First-principles data

At the PET-OMAD-S (machine-learned potential) level, K3PS2Se2 (space group Fmm2) shows a lowest ω_opt(Γ) (< 0 if imaginary) of 55.54 cm-1.
According to PBE, GeSi7 (space group P-43m) (-1.5% biaxial strain in the (001) plane) has a strain energy per atom of 4.911 meV per atom and an average in-plane normal stress (+ tensile, − compressive) of -2.575 GPa.
At the r2SCAN level, hexagonal MnNiP (space group P-62m, #189) ((0001)-plane biaxial strain: +1.6%) shows a calculated band-gap energy of 0.0 eV.
At the revTPSS level, monoclinic Cu2InAlO4 (space group P2/m, #10) shows an effective mass of electrons of 0.56 m_0.
At the PBEsol+D3(BJ) level, tetragonal LiBeAs (space group P4/nmm, #129) ((110)-plane biaxial strain: +2.25%) shows an atomic volume of 14 Å^3/atom. In the lab, unstrained LiBeAs (P4/nmm) shows a volume of 14.57 Å³/atom (diffraction).
At the PET-MAD-S 1.6 (machine-learned potential) level, orthorhombic ordered Ta0.25Nb0.75C (space group Pmm2, #25) ((100)-plane biaxial strain: +2.4%) shows an atomic volume of 12 Å^3/atom.
According to r2SCAN, monoclinic HfSe2 (space group P21/c, #14) ((100)-plane biaxial strain: -2%) has a strain energy per atom of 9.529 meV per atom and an average in-plane normal stress (+ tensile, − compressive) of -3.312 GPa.
According to LDA, hexagonal La2O2S (space group P-3m1, #164) (applied [11-20]–[1-100] shear of +2.25%) has a strain energy per atom of 1.507 meV per atom and a tangential stress of 1.131 GPa.
According to LDA, pyrite-type RuO2 (remark: doubtful: it includes the strain energy of another functional's geometry) has an energy relative to the rutile phase of 28.77 meV per atom.
According to PBEsol, triclinic ordered Ga0.5Al0.5As (space group P1, #1) (Cm ordered phase) (remark: doubtful: it relaxed to a cell whose proportions differ from the given one's by over 8%) has an atomic volume of 23 Å^3/atom.
At the rev-vdW-DF2 level, InCuSnBi (space group P3m1) shows an atomic volume of 26 Å^3/atom.
At the PET-OMAD-S+D3(BJ) (machine-learned potential) level, monoclinic Se2S (space group C2, #5) ((001)-plane biaxial strain: -2%) (remark: doubtful: it relaxed to a cell whose proportions differ from the given one's by over 8%) shows a strain energy per atom of 1.796 meV per atom and an average in-plane normal stress (+ tensile, − compressive) of -0.726 GPa.
According to LDA, hexagonal WSbF (space group P-6m2, #187) (pressurized to 1 GPa) has an atomic volume of 17 Å^3/atom.
According to HSE06, cubic BaTiO3 (space group Pm-3m, #221) (at the lattice parameters of SrTiO3) has a calculated band-gap energy of 3.2 eV. As measured, unstrained BaTiO3 (Pm-3m) has a band gap of 3.41 eV (thermal gap from high-temperature equilibrium conductivity (above 600 C), conductivity minimum vs PO2).
At the PBEsol level, monoclinic In3P2As (space group Cm, #8) ((001)-plane biaxial strain: -1%) shows a strain energy per atom of 2.080 meV per atom and an average in-plane normal stress (+ tensile, − compressive) of -1.253 GPa.
At the PBE0 level, Sn5O6 (space group P21/c) (+1.2% uniaxial strain along [001]) shows a calculated Eg (direct) of 3.215 eV.
At the PBEsol level, trigonal Cs4RhCuC4 (space group P-3m1, #164) ((11-20)-plane biaxial strain: +1.5%) shows an ε⊥ (normal to the (11-20) plane) of -1.071 %.
At the rev-vdW-DF2 level, rhombohedral GaAlPSb (space group R3m, #160) shows a N(E) within ~0.2 eV of EF of 0.041 states/eV per atom.
At the PBE level, tetragonal Y2ScAlO6 (space group P4/mmm, #123) shows a reciprocal of the direction-averaged inverse hole effective mass of 0.820 m_0.
At the PBEsol level, trigonal TiSiC2 (space group P3m1, #156) shows a lowest ω_opt(Γ) (< 0 if imaginary) of 92.09 cm-1.
At the MACE-MPA-0 (machine-learned potential) level, monoclinic Ag3In4Sn (space group Pm, #6) (+2% axial strain in the [001] direction) shows a strain energy per atom of 0.534 meV per atom and a stress along the uniaxial loading direction (positive for tension) of 0.366 GPa.
At the PBE level, orthorhombic MnS (space group Cmc21, #36) (-1.5% axial strain in the [100] direction) shows an a-axis length of 3.842 Å, a unit cell dimension b of 6.672 Å, a cell length c of 6.426 Å, a D_calc of 3.508 g/cm^3, an average nearest-neighbor distance of 2.366 Å and a minimum first-shell coordination distance d_min of S of 2.366 Å. As measured, unstrained MnS (rock salt, Fm-3m) has a density of 4.0546 g/cm³ (298 K, X-ray density).
At the rVV10 level, hexagonal TiS2 (space group P63/mmc, #194) (under uniaxial strain of -1.5% in the [0001] direction, other dimensions fixed) shows an average nearest-neighbor distance of 2.461 Å, a minimum first-shell coordination distance d_min of Ti of 2.461 Å and a distance from Ti to its farthest first-shell neighbor of 2.461 Å.
According to PBE+U, tetragonal K3VF7 (space group P4/mbm, #127) has an atomic volume of 17 Å^3/atom.